DFT results

ZrNbCN (R3m), biaxial ε∥ = -1%, (0001) plane
functional: PBEsol
lattice constant a: 3.154 Å
lattice constant c: 15.78 Å
density: 7.700 g/cm³
mean distance to the nearest neighbour: 2.223 Å
shortest distance from Zr to its first shell of neighbours: 2.260 Å
longest distance from Zr to its first shell of neighbours: 2.288 Å

silica (Cmce)
functional: PBEsol
lattice constant a: 9.102 Å
lattice constant b: 10.22 Å
lattice constant c: 9.006 Å
density: 1.905 g/cm³
mean distance to the nearest neighbour: 1.612 Å
shortest distance from Si to another atom: 1.609 Å
expt.: SiO2 (phase not stated): density = 2.66 g/cm³ (specific gravity)

Ruddlesden-Popper strontium orthostannate (I4/mmm), biaxial ε∥ = +1.6%, (110) plane
functional: r²SCAN
lattice constant a: 4.071 Å
lattice constant c: 12.86 Å
density: 5.580 g/cm³
mean distance to the nearest neighbour: 2.171 Å
shortest distance from Sn to its first shell of neighbours: 2.036 Å
longest distance from Sn to its first shell of neighbours: 2.086 Å
expt.: unstrained Sr2SnO4 (K2MgF4 type, I4/mmm): a = 4.037, c = 12.53 Å

SrMn₂As₂O₈ (R-3)
functional: PBE+U
lattice constant a: 5.198 Å
lattice constant c: 22.27 Å

MgZnO₂ (R3m), -1.2% [11-20] uniaxial strain
functional: PBE
lattice constant a: 3.275 Å
lattice constant c: 15.94 Å
density: 4.131 g/cm³
mean distance to the nearest neighbour: 1.988 Å
shortest distance from Zn to its first shell of neighbours: 2.000 Å
longest distance from Zn to its first shell of neighbours: 2.011 Å

Sr3Fe2O5Br2 (I4/mmm), +0.75% uniaxial strain along [001]
functional: PBE+D3(BJ)
lattice constant a: 3.921 Å
lattice constant c: 25.75 Å
density: 5.155 g/cm³
mean distance to the nearest neighbour: 2.307 Å
shortest distance from Sr to its first shell of neighbours: 2.538 Å
longest distance from Sr to its first shell of neighbours: 2.872 Å
expt.: unstrained Sr3Fe2O5Br2 (I4/mmm): a = 3.96, c = 25.425 Å (powder XRD)

EuSrSeTe (R3m)
functional: PBE
lattice constant a: 4.527 Å
lattice constant c: 22.33 Å
density: 5.607 g/cm³
mean distance to the nearest neighbour: 3.162 Å
shortest distance from Sr to its first shell of neighbours: 3.171 Å
longest distance from Sr to its first shell of neighbours: 3.308 Å

LiVO₂ (R-3m), -1% [0001] uniaxial strain
functional: PBEsol
lattice constant a: 2.770 Å
lattice constant c: 14.74 Å
density: 4.573 g/cm³
mean distance to the nearest neighbour: 2.004 Å
shortest distance from V to its first shell of neighbours: 1.992 Å
longest distance from V to its first shell of neighbours: 1.992 Å
expt.: unstrained LiVO2 (O3, R-3m): a = 2.83, c = 14.87 Å; unstrained LiVO2 (R-3m): density = 4.4 g/cm³